DFT results

TiAgF6 (space group P-1), +1.5% biaxial strain in the (001) plane
functional: r2SCAN
volume: 14.1 Å³/atom
expt.: unstrained TiAgF6 (P-1): volume 14.10 Å³/atom (diffraction)

Heusler MnCo2Sb, P = 6 GPa
functional: LDA
volume: 12.2 Å³/atom